Calculated properties

Q: What does GGA-PBEsol give for Bi substituting for Cd in Rb2MgCdF6 in P4/mmm (1 in 4)?
A: The computed widest gap near the Fermi level is 4.421 eV and the computed gap between filled and empty levels is 0.000 eV.

Q: What does LC-ωPBE give for zinc aluminum selenide in P-42m, #111?
A: The computed widest gap near the Fermi level is 7.933 eV and the computed gap between filled and empty levels is 7.933 eV.
As measured, ZnAl2Se4 (I-4) has a band gap of 3.52 eV (13 K, optical energy gap).

Q: What does sX-LDA give for a neutral yttrium-site vacancy (VY) in YInAl2N4 in I-4, #82 (simulation box of 40 atoms) (remark: doubtful)?
A: The computed widest gap near the Fermi level is 1.374 eV.

Q: What does DD-r²SCANH give for TlIn4I5 in Immm, #71?
A: The computed widest gap near the Fermi level is 2.154 eV and the computed gap between filled and empty levels is 2.154 eV.

Q: What does HSE give for a neutral magnesium-site vacancy (VMg) (site 2 of 2) in magnesium chromate in C2/m, #12 (simulation box of 24 atoms)?
A: The computed widest gap near the Fermi level is 1.646 eV, the computed gap between filled and empty levels is 1.646 eV, the net spin moment of the cell is 2 μB and the largest spin moment on one atom is 0.713 μB.

Q: What does HSE give for aluminum at the vanadium position (Al(V)) in HfVO4 in C2/m, #12 (1/6 substitution)?
A: The computed widest gap near the Fermi level is 2.595 eV, the computed gap between filled and empty levels is 2.595 eV, the net spin moment of the cell is 4 μB and the largest spin moment on one atom is 0.793 μB.

Q: What does r²SCAN give for 3R-YCuO2?
A: The computed widest gap near the Fermi level is 2.918 eV and the computed gap between filled and empty levels is 2.918 eV.
Experiment gives YCuO2 (phase not stated) an optical gap of 3.5 eV.

Q: What does r²SCAN+D3(BJ)-ATM+SOC give for a neutral Ga vacancy (next to 1 As, 1 Ga and 2 P) in Ga2PAs in P21/m (32-atom cell)?
A: The computed widest gap near the Fermi level is 0.461 eV and the computed gap between filled and empty levels is 0.000 eV.
As measured, undoped Ga2PAs (alloy, F-43m) has a band gap of 2.0 eV (300 K).

Q: What does GW (G0W0@HSE06) give for a neutral Ru-on-Mn antisite in Mn2RuC6N6 in P-31m (30-atom cell)?
A: The computed widest gap near the Fermi level is 3.774 eV and the computed gap between filled and empty levels is 3.774 eV.

Q: What does HSE give for ordered ZnGe0.5Si0.5N2 in Pm, #6?
A: The computed widest gap near the Fermi level is 2.107 eV and the computed gap between filled and empty levels is 2.107 eV.

Task: estimate the PBEsol+D3 result for neutral antisite indium on the gallium sublattice (InGa) (site 2 of 3) in In3Ga3Se5Te in P3m1, #156 (simulation box of 48 atoms).
Answer: computed widest gap near the Fermi level 0.330 eV and computed gap between filled and empty levels 0.330 eV

Task: estimate the HSE06+D3(BJ) result for SnI2O6F2 in P21, #4.
Answer: computed widest gap near the Fermi level 4.966 eV and computed gap between filled and empty levels 4.966 eV
Experimentally, it has a band gap of 4.08 eV.

Q: What does r²SCAN+D3(BJ)+SOC give for Ba substituting for Ti in 1T-TiS2 in P-3m1 (11.1% Ba)?
A: The computed widest gap near the Fermi level is 0.272 eV and the computed gap between filled and empty levels is 0.000 eV.
Experiment gives undoped TiS2 (C6 (CdI2 type), P-3m1) an optical gap of 0.7 eV (298 K, near-stoichiometric, slightly Ti-rich).

Q: What does DSH give for stannite Cu2CdSiTe4?
A: The computed widest gap near the Fermi level is 1.422 eV and the computed gap between filled and empty levels is 1.422 eV.

Task: estimate the HSE result for mercury at the cadmium position (HgCd) in Cd2MnSbO6 in C2/m, #12 (1/8 substitution) (remark: not the ground state).
Answer: computed widest gap near the Fermi level 2.722 eV, computed gap between filled and empty levels 2.722 eV, net spin moment of the cell 16 μB and largest spin moment on one atom 3.515 μB

Q: What does sX-LDA give for neutral antisite scandium on the yttrium sublattice (ScY) (site 1 of 2) in Y3Sc2InN6 in P2/m, #10 (simulation box of 24 atoms)?
A: The computed widest gap near the Fermi level is 1.140 eV and the computed gap between filled and empty levels is 1.140 eV.

Task: estimate the DFT-LDA result for ordered W0.5Mo0.5S2 in P-6m2, #187.
Answer: computed widest gap near the Fermi level 0.864 eV and computed gap between filled and empty levels 0.864 eV
Experimentally, W0.5Mo0.5S2 (alloy, P63/mmc) has a band gap of 1.4 eV (photoluminescence at ambient conditions).

Task: estimate the BEEF-vdW result for Ag substituting for Mn in Li2MnSnSe4 in I-4 (1 in 4) (remark: doubtful: the moment doesn't fit the electron count, so bands are partly filled on this k-mesh).
Answer: computed widest gap near the Fermi level 1.137 eV and computed gap between filled and empty levels 0.000 eV
In the lab, undoped Li2MnSnSe4 (orthorhombic) shows a band gap of 2.03 eV.

Task: estimate the BEEF-vdW result for copper at the zinc position (Cu(Zn)) (6-fold site) in Zn2VO4 in Imma, #74 (1/8 substitution) (remark: doubtful).
Answer: computed widest gap near the Fermi level 0.324 eV

Task: estimate the HSE result for silicon at the phosphorus position (SiP) in CuIn3P2Te2 in P-4m2, #115 (1/8 substitution).
Answer: computed widest gap near the Fermi level 0.800 eV and computed gap between filled and empty levels 0.000 eV

Q: What does HSE give for ScGeNbO6 in P42nm, #102?
A: The computed widest gap near the Fermi level is 3.732 eV and the computed gap between filled and empty levels is 3.732 eV.

Q: What does B3LYP give for cobalt at the tin position (CoSn) in kesterite CZTSe (1/5 substitution)?
A: The computed widest gap near the Fermi level is 0.396 eV, the net spin moment of the cell is 1 μB and the largest spin moment on one atom is 2.254 μB.
Experimentally, undoped Cu2ZnSnSe4 (I-4) has a band gap of 1.0 eV (direct).

Q: What does HSE give for Zn4SeTe3 in Pmm2?
A: The computed widest gap near the Fermi level is 1.995 eV and the computed gap between filled and empty levels is 1.995 eV.

Q: What does HSE give for a neutral zinc-site vacancy (VZn) (site 1 of 7) in ordered Mg0.125Zn0.875S0.625Se0.375 in Cm, #8 (simulation box of 32 atoms) (remark: doubtful)?
A: The computed widest gap near the Fermi level is 2.041 eV and the net spin moment of the cell is 2 μB.

Task: estimate the HSE result for Ta2VO6 in C2/m, #12.
Answer: computed widest gap near the Fermi level 2.557 eV, computed gap between filled and empty levels 2.557 eV and largest spin moment on one atom 2.442 μB

Q: What does HSE give for a neutral bromine-site vacancy (VBr) in barium tetrafluorobromate in I-4, #82 (simulation box of 44 atoms) (remark: doubtful)?
A: The computed widest gap near the Fermi level is 2.956 eV.

Q: What does HSE give for copper at the cadmium position (CuCd) (site 1 of 3) in ordered Mg0.125Cd0.875O in P3m1, #156 (dopant: Cu, 7.14%)?
A: The computed widest gap near the Fermi level is 1.166 eV, the computed gap between filled and empty levels is 1.166 eV, the net spin moment of the cell is 1 μB and the largest spin moment on one atom is 0.776 μB.

Q: What does HSE give for antimony at the selenium position (SbSe) (site 1 of 4) in Zn3Ga2Se6 in R3, #146 (1/18 substitution)?
A: The computed widest gap near the Fermi level is 1.413 eV and the computed gap between filled and empty levels is 0.000 eV.

Task: estimate the r²SCAN result for ordered Cs2S0.5Se0.5 in R-3m, #166.
Answer: computed widest gap near the Fermi level 2.226 eV and computed gap between filled and empty levels 2.226 eV

Task: estimate the r²SCAN+rVV10 result for neutral antisite scandium on the chromium sublattice (Sc(Cr)) (site 2 of 2) in ScVCr2O6 in R3, #146 (simulation box of 40 atoms).
Answer: computed widest gap near the Fermi level 0.714 eV and computed gap between filled and empty levels 0.714 eV

Q: What does r²SCAN give for hydrogen at the oxygen position (HO) (site 2 of 3) in aluminum tetraoxycarbide in Cmc21, #36 (1/16 substitution)?
A: The computed widest gap near the Fermi level is 3.912 eV and the computed gap between filled and empty levels is 0.129 eV.

Q: What does M06-2X give for ordered Hf0.5Zr0.5S0.75Se1.25 in P1, #1?
A: The computed widest gap near the Fermi level is 3.480 eV and the computed gap between filled and empty levels is 3.480 eV.